Simulation summary

| Formula | Space group | Case | Method | Remark | Result | measured |
|---|---|---|---|---|---|---|
| HfNb2N | P4/nmm | - | DFT-LDA | - | formation energy -1.04 eV/atom | - |
| Pb2ZnI6 | P-31m | - | PET-OMAD-S+D3(BJ) (machine-learned potential) | - | bulk modulus 19 GPa | - |
| BiAuOSe | Cmme | - | HSE | without LO-TO splitting | highest zone-center phonon 410 cm-1 | - |
| Al2MoVN4 | P3m1 | - | MACE-MPA-0 (machine-learned potential) | - | lowest optical phonon at the zone centre (negative if imaginary) 50.90 cm⁻¹ | - |
| CsRb3I8 | Cm | - | HSE | - | calculated smallest direct gap 1.757 eV | - |
| Ca2BiSbO6 | C2/m | on the lattice of Ca2InSbO6 | Hartree-Fock+SOC | - | lowest optical phonon at the zone centre (negative if imaginary) 10.07 cm⁻¹ | - |
| Y2Pt2Au | Immm | - | GGA-PBEsol | - | volume 20.7 Å³/atom | - |
| ZrO2 | P42/nmc | - | PET-MAD-S 1.6+D3(BJ) (machine-learned potential) | - | volume 11.2 Å³/atom | volume = 11.13 Å³/atom (diffraction) |